Relaxed structures from a DFT study of InGaZnO4 (R3m) with W on 4% of the Zn sites (4.9×10²⁰ cm⁻³); crystal with Ga and Zn in separate layers, periodic array of neutral dopants, at the undoped r2SCAN lattice

They can include metastable forms, forms that only their symmetry keeps from distorting, and reference structures, such as a clean host or a free molecule. Many lattices were held, and may come from another functional.

A doped cell (25 Ga, 25 In, 100 O, 1 W and 24 Zn atoms, net moment 2 μB), relaxed in r2SCAN on the undoped crystal's lattice:
175
Lattice="0 -9.557 -8.5883 8.2766 -4.7785 8.5883 -8.2766 -4.7785 8.5883" pbc="T T T"
Ga -1.645 -10.519 -6.064
Ga 1.645 -10.519 -6.064
O 0 -9.557 -6.059
Ga 0 -7.645 -6.069
O -1.639 -10.522 -4.091
O 1.639 -10.522 -4.091
O 0 -7.63 -4.115
In -4.977 -12.429 -3.051
In -1.678 -12.437 -3.067
In 1.678 -12.437 -3.067
In 4.977 -12.429 -3.051
In -3.315 -9.554 -3.055
In 3.315 -9.554 -3.055
In 0 -9.53 -3.067
In -1.657 -6.678 -3.051
In 1.657 -6.678 -3.051
In 0 -3.818 -3.043
O -3.312 -11.469 -1.991
O 3.312 -11.469 -1.991
O -1.655 -8.6 -1.991
O 1.655 -8.6 -1.991
O 0 -5.732 -1.989
O 0 -11.468 -1.903
Zn -3.412 -11.443 -0.043
Zn 3.412 -11.443 -0.043
Zn -1.728 -8.526 -0.043
Zn 1.728 -8.526 -0.043
Zn 0 -5.707 -0.029
W 0 -11.468 0.115
O -1.646 -12.419 0.474
O 1.646 -12.419 0.474
O -3.301 -9.563 0.546
O 0 -9.568 0.474
O 3.301 -9.563 0.546
O -4.979 -12.445 0.554
O 4.979 -12.445 0.554
O -1.644 -6.668 0.554
O 1.644 -6.668 0.554
O 0 -3.813 0.557
O 0 -11.468 2.305
Ga -3.326 -15.295 2.528
Ga 0 -15.282 2.527
Ga 3.326 -15.295 2.528
O -4.98 -14.343 2.53
O -1.665 -14.315 2.456
O 1.665 -14.315 2.456
O 4.98 -14.343 2.53
Ga -4.977 -12.436 2.528
Ga 4.977 -12.436 2.528
O -6.62 -11.473 2.508
O -3.298 -11.487 2.456
O 3.298 -11.487 2.456
O 6.62 -11.473 2.508
Ga -6.617 -9.56 2.524
Ga -3.303 -9.561 2.527
Ga 3.303 -9.561 2.527
Ga 6.617 -9.56 2.524
O -4.953 -8.609 2.499
O -1.633 -8.603 2.456
O 1.633 -8.603 2.456
O 4.953 -8.609 2.499
Ga -4.961 -6.693 2.524
Ga -1.651 -6.674 2.528
Ga 1.651 -6.674 2.528
Ga 4.961 -6.693 2.524
O -3.306 -5.733 2.508
O 0 -5.718 2.53
O 3.306 -5.733 2.508
Ga -3.311 -3.823 2.519
Ga 0 -3.811 2.524
Ga 3.311 -3.823 2.519
O -1.656 -2.867 2.53
O 1.656 -2.867 2.53
Ga -1.69 -12.444 2.626
Ga 1.69 -12.444 2.626
Ga 0 -9.517 2.626
O -3.292 -15.28 4.476
O 0 -15.267 4.47
O 3.292 -15.28 4.476
O -4.947 -12.413 4.476
O -1.614 -12.4 4.513
O 1.614 -12.4 4.513
O 4.947 -12.413 4.476
O -6.619 -9.551 4.471
O -3.29 -9.569 4.47
O 0 -9.604 4.513
O 3.29 -9.569 4.47
O 6.619 -9.551 4.471
O -4.97 -6.695 4.471
O -1.655 -6.712 4.476
O 1.655 -6.712 4.476
O 4.97 -6.695 4.471
O -3.324 -3.83 4.473
O 0 -3.804 4.497
O 3.324 -3.83 4.473
In 0 -17.205 5.542
In -4.968 -8.6 5.542
In 4.968 -8.6 5.542
In -6.626 -5.737 5.546
In -3.32 -5.742 5.537
In 0 -5.74 5.533
In 3.32 -5.742 5.537
In 6.626 -5.737 5.546
In -1.651 -14.343 5.586
In 1.651 -14.343 5.586
In -3.315 -11.461 5.586
In 3.315 -11.461 5.586
In -1.664 -8.601 5.586
In 1.664 -8.601 5.586
In 0 -11.468 5.685
O -1.653 -16.257 6.611
O 1.653 -16.257 6.611
O -3.313 -13.381 6.612
O 0 -13.399 6.646
O 3.313 -13.381 6.612
O -4.974 -10.505 6.611
O -1.672 -10.503 6.646
O 1.672 -10.503 6.646
O 4.974 -10.505 6.611
O -6.622 -7.645 6.604
O -3.321 -7.643 6.611
O 0 -7.643 6.612
O 3.321 -7.643 6.611
O 6.622 -7.645 6.604
O -4.968 -4.78 6.6
O -1.657 -4.779 6.598
O 1.657 -4.779 6.598
O 4.968 -4.78 6.6
Zn -1.684 -4.879 8.546
Zn 1.684 -4.879 8.546
Zn -1.642 -16.254 8.578
Zn 1.642 -16.254 8.578
Zn -3.302 -13.375 8.583
Zn 0 -13.391 8.619
Zn 3.302 -13.375 8.583
Zn -4.965 -10.497 8.578
Zn -1.665 -10.507 8.619
Zn 1.665 -10.507 8.619
Zn 4.965 -10.497 8.578
Zn -3.323 -7.654 8.578
Zn 0 -7.656 8.583
Zn 3.323 -7.654 8.578
Zn -6.626 -7.643 8.567
Zn 6.626 -7.643 8.567
Zn -4.989 -4.792 8.559
Zn 4.989 -4.792 8.559
O 0 -17.214 9.143
O -1.665 -14.348 9.142
O 1.665 -14.348 9.142
O -3.326 -11.471 9.142
O 0 -11.468 9.137
O 3.326 -11.471 9.142
O -4.976 -8.596 9.143
O -1.661 -8.586 9.142
O 1.661 -8.586 9.142
O 4.976 -8.596 9.143
O -6.63 -5.739 9.145
O -3.335 -5.735 9.142
O 0 -5.723 9.134
O 3.335 -5.735 9.142
O 6.63 -5.739 9.145
O 0 -13.384 11.078
Ga 0 -11.468 11.111
O -1.659 -10.51 11.078
O 1.659 -10.51 11.078
Ga -1.655 -8.596 11.112
Ga 1.655 -8.596 11.112
O -3.314 -7.642 11.096
O 0 -7.631 11.087
O 3.314 -7.642 11.096
O 0 -11.468 13.057
O -1.649 -8.603 13.059
O 1.649 -8.603 13.059
O 0 -9.558 15.192
Zn 0 -9.562 17.155

A doped cell (25 Ga, 25 In, 100 O, 1 W and 24 Zn atoms), relaxed in r2SCAN on the undoped crystal's lattice:
175
Lattice="0 -9.557 -8.5883 8.2766 -4.7785 8.5883 -8.2766 -4.7785 8.5883" pbc="T T T"
Ga -1.647 -10.517 -6.069
Ga 1.647 -10.517 -6.069
O 0 -9.556 -6.072
Ga 0 -7.644 -6.081
O -1.635 -10.523 -4.096
O 1.635 -10.523 -4.096
O 0 -7.629 -4.131
In -1.675 -12.439 -3.058
In 1.675 -12.439 -3.058
In -3.319 -9.556 -3.073
In 3.319 -9.556 -3.073
In 0 -9.528 -3.079
In -1.661 -6.673 -3.077
In 1.661 -6.673 -3.077
In -4.973 -12.43 -3.043
In 4.973 -12.43 -3.043
In 0 -3.818 -3.043
O -3.305 -11.467 -1.981
O 3.305 -11.467 -1.981
O -1.669 -8.586 -2.03
O 1.669 -8.586 -2.03
O 0 -5.736 -2.002
O 0 -11.512 -1.894
Zn -1.783 -8.485 -0.088
Zn 1.783 -8.485 -0.088
Zn -3.373 -11.451 -0.032
Zn 3.373 -11.451 -0.032
Zn 0 -5.703 -0.046
W 0 -11.322 0.112
O 0 -9.506 0.167
O -4.961 -12.444 0.545
O -1.557 -12.421 0.486
O 1.557 -12.421 0.486
O 4.961 -12.444 0.545
O -3.296 -9.56 0.54
O 3.296 -9.56 0.54
O -1.648 -6.657 0.55
O 1.648 -6.657 0.55
O 0 -3.816 0.554
O 0 -11.379 2.293
O -3.285 -11.485 2.436
O 3.285 -11.485 2.436
O -1.58 -8.632 2.402
O 1.58 -8.632 2.402
Ga -3.321 -15.293 2.525
Ga 0 -15.283 2.53
Ga 3.321 -15.293 2.525
O -4.978 -14.344 2.532
O -1.663 -14.313 2.471
O 1.663 -14.313 2.471
O 4.978 -14.344 2.532
Ga -4.968 -12.435 2.515
Ga 4.968 -12.435 2.515
O -6.614 -11.476 2.501
O 6.614 -11.476 2.501
Ga -6.608 -9.562 2.519
Ga -3.283 -9.565 2.525
Ga 3.283 -9.565 2.525
Ga 6.608 -9.562 2.519
O -4.938 -8.616 2.505
O 4.938 -8.616 2.505
Ga -4.95 -6.699 2.526
Ga -1.641 -6.687 2.523
Ga 1.641 -6.687 2.523
Ga 4.95 -6.699 2.526
O -3.294 -5.739 2.523
O 0 -5.722 2.535
O 3.294 -5.739 2.523
Ga -3.305 -3.825 2.522
Ga 0 -3.812 2.522
Ga 3.305 -3.825 2.522
O -1.653 -2.865 2.524
O 1.653 -2.865 2.524
Ga -1.675 -12.437 2.623
Ga 1.675 -12.437 2.623
Ga 0 -9.519 2.797
O -3.293 -15.287 4.476
O 0 -15.273 4.475
O 3.293 -15.287 4.476
O -4.931 -12.406 4.461
O -1.596 -12.388 4.515
O 1.596 -12.388 4.515
O 4.931 -12.406 4.461
O -3.261 -9.56 4.469
O 3.261 -9.56 4.469
O -6.618 -9.545 4.463
O 6.618 -9.545 4.463
O -4.971 -6.695 4.47
O -1.652 -6.745 4.473
O 1.652 -6.745 4.473
O 4.971 -6.695 4.47
O -3.32 -3.826 4.473
O 0 -3.809 4.492
O 3.32 -3.826 4.473
O 0 -9.598 4.626
In 0 -17.208 5.543
In -4.966 -8.6 5.534
In 4.966 -8.6 5.534
In -6.625 -5.738 5.549
In -3.318 -5.742 5.526
In 0 -5.745 5.519
In 3.318 -5.742 5.526
In 6.625 -5.738 5.549
In -1.652 -14.346 5.579
In 1.652 -14.346 5.579
In -3.31 -11.461 5.579
In 3.31 -11.461 5.579
In 0 -11.485 5.747
In -1.675 -8.594 5.66
In 1.675 -8.594 5.66
O -1.655 -16.259 6.61
O 1.655 -16.259 6.61
O -3.312 -13.381 6.605
O 3.312 -13.381 6.605
O -4.972 -10.503 6.599
O 4.972 -10.503 6.599
O -6.622 -7.648 6.602
O -3.339 -7.634 6.625
O 0 -7.625 6.643
O 3.339 -7.634 6.625
O 6.622 -7.648 6.602
O -4.965 -4.783 6.596
O -1.658 -4.794 6.587
O 1.658 -4.794 6.587
O 4.965 -4.783 6.596
O 0 -13.422 6.661
O -1.687 -10.514 6.677
O 1.687 -10.514 6.677
Zn -1.666 -4.866 8.536
Zn 1.666 -4.866 8.536
Zn -1.651 -16.257 8.575
Zn 1.651 -16.257 8.575
Zn -3.302 -13.378 8.575
Zn 0 -13.403 8.635
Zn 3.302 -13.378 8.575
Zn -4.96 -10.487 8.566
Zn -1.672 -10.514 8.65
Zn 1.672 -10.514 8.65
Zn 4.96 -10.487 8.566
Zn 0 -7.654 8.612
Zn -6.626 -7.642 8.566
Zn -3.328 -7.645 8.594
Zn 3.328 -7.645 8.594
Zn 6.626 -7.642 8.566
Zn -4.98 -4.795 8.554
Zn 4.98 -4.795 8.554
O 0 -17.209 9.134
O -1.674 -14.35 9.141
O 1.674 -14.35 9.141
O -3.341 -11.479 9.147
O 0 -11.476 9.139
O 3.341 -11.479 9.147
O -4.978 -8.597 9.146
O -1.666 -8.588 9.145
O 1.666 -8.588 9.145
O 4.978 -8.597 9.146
O -6.625 -5.736 9.139
O -3.322 -5.724 9.142
O 0 -5.725 9.144
O 3.322 -5.724 9.142
O 6.625 -5.736 9.139
O 0 -13.392 11.069
Ga 0 -11.474 11.114
O -1.664 -10.517 11.069
O 1.664 -10.517 11.069
Ga -1.66 -8.598 11.118
Ga 1.66 -8.598 11.118
O -3.318 -7.642 11.091
O 0 -7.637 11.087
O 3.318 -7.642 11.091
O 0 -11.469 13.055
O -1.652 -8.606 13.06
O 1.652 -8.606 13.06
O 0 -9.56 15.192
Zn 0 -9.561 17.155
